Q: What does GGA-PBEsol give for CuGeTi in P-62m, No. 189?
A: The lowest ω_opt(Γ) (< 0 if imaginary) is 120.1 cm⁻¹.

Q: What does PET-OMat-S (machine-learned potential) give for GaAlN2 in P4/nmm (at 8 GPa)?
A: The atomic volume is 8.8 Å3/atom.

Q: What does r2SCAN+rVV10 give for SrBeSbH in P3m1 (-3% uniaxial strain along [0001])?
A: The atomic volume is 18.7 Å3/atom.

Q: What does r²SCAN give for D03 Fe3Ga (at 2 GPa)?
A: The lowest ω_opt(Γ) (< 0 if imaginary) is 186.0 cm⁻¹.

Task: estimate the r²SCAN result for Ba2SrPbPt2O6 in Cm.
Answer: atomic volume 16.6 Å3/atom

Task: estimate the r2SCAN50+SOC result for O4SiTi in C2221, No. 20 (cell parameters taken from SnSiO4).
Answer: calculated band gap 9.75 eV

Q: What does GGA-PBEsol give for Gd3GaO6 in Cm?
A: The theoretical density is 7.139 g/cm^3, the average nearest-neighbor distance is 2.067 Å, the lattice constant a is 11.95 Å, the cell parameter along the b axis is 3.448 Å, the c is 7.400 Å and the angle between the a and c axes of the conventional cell is 103.4 degrees.

Q: What does HSE give for Sr2Ga3Al5 in P-4m2?
A: The calculated band gap is 0.00 eV.

Task: estimate the HSE result for CrTa3 in P4/mmm, No. 123 (biaxially strained by +1% in the (100) plane).
Answer: atomic volume 16.7 Å3/atom

Q: What does BLYP give for Mg2SiSnSr in I4mm, No. 107 (remark: doubtful)?
A: The density of states N(E) averaged over approximately EF ± 0.2 eV is 0.319 states/eV per atom.

Q: What does AM05 give for AlCo3Hf2 in R-3m, No. 166?
A: The formation energy per atom is -0.50 eV per atom.

Q: What does GGA-PBEsol give for ordered Hg0.5Zn0.5S in R3m, No. 160?
A: The formation energy per atom is -0.48 eV per atom.

Task: estimate the HSE12s+SOC result for Mo5Ta3 in P4/mmm, No. 123.
Answer: density of states N(E) averaged over approximately EF ± 0.2 eV 0.434 states/eV per atom

Task: estimate the HSE result for Fe2IrRuSn4Sr2 in C222, No. 21 (remark: doubtful).
Answer: formation energy per atom -0.26 eV per atom

Task: estimate the r²SCAN result for Cu3S2Se in R3m, No. 160.
Answer: lowest ω_opt(Γ) (< 0 if imaginary) 56.88 cm⁻¹

Task: estimate the MACE-MPA-0 (machine-learned potential) result for HfO9Sr3Ti2 in P-3m1, No. 164 (remark: without LO-TO splitting).
Answer: maximum zone-center phonon frequency (no LO-TO splitting) 827 cm⁻¹

Q: What does SCAN give for Na2TiCrS4 in P2/m?
A: The magnetic moment is 0.50 μB/atom.

Task: estimate the GGA-PBEsol result for N3Sc2Sn in Immm, No. 71.
Answer: calculated band gap 0.00 eV

Task: estimate the GGA-PBEsol result for ordered Cd0.6Mg0.4S in R3m, No. 160.
Answer: lowest ω_opt(Γ) (< 0 if imaginary) 31.10 cm⁻¹

Q: What does HSE give for MoP4 in C2/m, No. 12 (remark: doubtful: it includes the strain energy of another functional's geometry)?
A: The formation energy per atom is -0.35 eV per atom.

Task: estimate the GGA-PBEsol result for Mg2S3TeZn2 in P3m1, No. 156 (at 6 GPa).
Answer: lowest ω_opt(Γ) (< 0 if imaginary) 19.97 cm⁻¹

Q: What does HSE give for MoSnW in I4/mmm, No. 139?
A: The atomic volume is 18.5 Å3/atom.

Q: What does HSE give for BrIOSr2 in Ima2, No. 46 (biaxially strained by -0.75% in the (100) plane)?
A: The calculated minimum vertical band gap is 4.748 eV, the total energy per atom referenced to zero strain is 0.421 meV/atom and the mean in-plane stress σ∥ (positive = tensile) is -0.298 GPa.

Task: estimate the N12-SX result for BaF6Ti in Cmme, No. 67 (cell parameters taken from BaZrF6).
Answer: calculated band gap 5.96 eV

Experiment gives INaO3 (orthorhombic, Pnma) a refractive index of 1.74 (at 589 nm, greatest principal value).
Q: What does r²SCAN give for INaO3 in Pmn21, No. 31?
A: The threshold energy for strong absorption (10 per micrometer) is 3.695 eV, the reflectivity R(λ = 589 nm) is 10.86 %, the refractive index at a wavelength of 589 nm is 1.983, the extinction coefficient κ (λ = 589 nm) is 0.000, the refractive index at a wavelength of 193 nm is 1.817 and the extinction coefficient κ (λ = 193 nm) is 0.940.

In experiments on AgAlTe2 (I-42d), the band gap is 2.35 eV.
Task: estimate the HSE result for AgAlTe2 in P-4m2, No. 115.
Answer: calculated minimum vertical band gap 1.447 eV, reciprocal of the direction-averaged inverse hole effective mass 0.309 mₑ, GH 17.52 GPa, Young's modulus (Voigt–Reuss–Hill average) 46.63 GPa, elastic stiffness c11 76.87 GPa and elastic stiffness c12 23.29 GPa

Task: estimate the HSE result for La2MgO6Si in I4/m, No. 87 (remark: doubtful: it includes the strain energy of another functional's geometry).
Answer: formation energy per atom -3.33 eV per atom

Q: What does r2SCAN+D3(BJ) give for S6SnTaZr in P3m1, No. 156 (at 2 GPa)?
A: The density of states N(E) averaged over approximately EF ± 0.2 eV is 0.272 states/eV per atom.

Q: What does r²SCAN give for CaZrGeO5 in C2/c (+1.6% biaxial strain in the (001) plane, other dimensions held)?
A: The total energy per atom referenced to zero strain is 5.660 meV/atom and the mean in-plane stress σ∥ (positive = tensile) is 4.069 GPa.

Q: What does sX-LDA give for SrMgGa2 in Fm-3m?
A: The atomic volume is 22.9 Å3/atom.

Q: What does GGA-PBEsol give for CMgZr2 in R-3m, No. 166?
A: The formation energy per atom is -0.54 eV per atom.

Q: What does OFR2 give for BaLaO6Sc2 in Fm-3m, No. 225?
A: The density of states N(E) averaged over approximately EF ± 0.2 eV is 0.765 states/eV per atom.